Calculated properties

WMo3S3Se5 (space group P3m1), (0001) in-plane biaxial strain of +0.8%
functional: HSE06@PBE
calculated smallest direct gap: 1.980 eV

rock-salt CaTe (space group Fm-3m)
functional: r²SCAN
calculated smallest direct gap: 3.076 eV

wurtzite GaP
functional: GW (G0W0 from PBE)
calculated smallest direct gap: 1.912 eV
measured: GaP (P63mc): band gap 2.19 eV (nanostructure, film, 10 K, photoluminescence excitation)

ScSbSe2Te (space group R3m)
functional: HSEsol
calculated smallest direct gap: 0.731 eV

Li3SbS4 (space group I-43m)
functional: rSCAN
calculated smallest direct gap: 2.340 eV

InGaN2 (space group R-3m), lattice fixed to that of InAlN2
functional: DFT-LDA
calculated smallest direct gap: 0.672 eV
measured: In0.5Ga0.5N (alloy, wurtzite, P63mc): band gap 1.75 eV (film, 295 K, optical absorption)

TlGaS2 (space group P-6m2)
functional: PBE+D3(BJ)
calculated smallest direct gap: 0.358 eV
measured: TlGaS2 (monoclinic, C2/c): smallest direct gap 2.62 eV (single crystal, low temperature, exciton peak plus estimated exciton binding energy, exciton absorption)

InAlN2 (space group P3m1), -3% biaxial strain in the (0001) plane
functional: HSE
calculated smallest direct gap: 0.924 eV
measured: Al0.5In0.5N (alloy, wurtzite, P63mc): optical gap 2.56 eV (film, sputtered on sapphire, degenerate n-type 10^20-10^21 cm-3, Burstein-Moss shifted)

BaZrO3 (space group P63/mmc)
functional: r²SCAN
calculated smallest direct gap: 3.670 eV
measured: BaZrO3 (cubic perovskite, Pm-3m): smallest direct gap 4.86 eV (UV-visible transmittance)

Nowotny–Juza LiZnAs
functional: r²SCAN
calculated smallest direct gap: 1.295 eV
measured: band gap 1.51 eV (300 K, optical absorption edge)

argutite (GeO2), under uniaxial strain of -3.6% in the [001] direction, other dimensions fixed
functional: PBE0@PBE
calculated smallest direct gap: 4.898 eV
measured: unstrained GeO2 (rutile, P42/mnm): band gap 4.68 eV (10 K, optical absorption)

WMo3O12 (space group Pm), under uniaxial strain of +2% in the [100] direction
functional: HSE
calculated smallest direct gap: 3.936 eV

K2Li8TaNbO10 (space group P1), (010) in-plane biaxial strain of -0.8%
functional: HSE
calculated smallest direct gap: 5.739 eV

Zn6S2Se3Te (space group Cm), under uniaxial strain of -3.6% in the [010] direction
functional: PBE+D3(BJ)
calculated smallest direct gap: 0.956 eV

HfZrSe4 (space group P-4m2), under 2 GPa
functional: HSE06@PBE
calculated smallest direct gap: 1.171 eV

SnSi2O6 (space group C222), +0.8% biaxial strain in the (001) plane
functional: HSE06@PBE
calculated smallest direct gap: 5.157 eV

perovskite-type RbNbO3 (space group Amm2)
functional: GGA-PBEsol
calculated smallest direct gap: 2.946 eV

Si3CO8 (space group P1)
functional: PBE0@PBE
calculated smallest direct gap: 8.617 eV

SnCdO2 (space group P4mm), lattice fixed to that of SnMgO2
functional: DFT-LDA
calculated smallest direct gap: 0.924 eV

Ruddlesden-Popper Ba2SnO4 (space group I4/mmm)
functional: PBE0@PBE
calculated smallest direct gap: 5.102 eV

Pb2ZrTiO6 (space group P4/mmm), lattice fixed to that of Ca2ZrTiO6
functional: GGA-PBE
calculated smallest direct gap: 1.693 eV

Zn5Se2Te3 (space group I-4m2), under uniaxial strain of +3% in the [001] direction
functional: r²SCAN
calculated smallest direct gap: 1.300 eV

rhombohedral KNbO3 (space group R3m)
functional: GW (G0W0 from LDA)
calculated smallest direct gap: 4.744 eV

ZnSiN2 (space group P3m1), under 1.5 GPa
functional: GW (G0W0 from PBE)
calculated smallest direct gap: 1.802 eV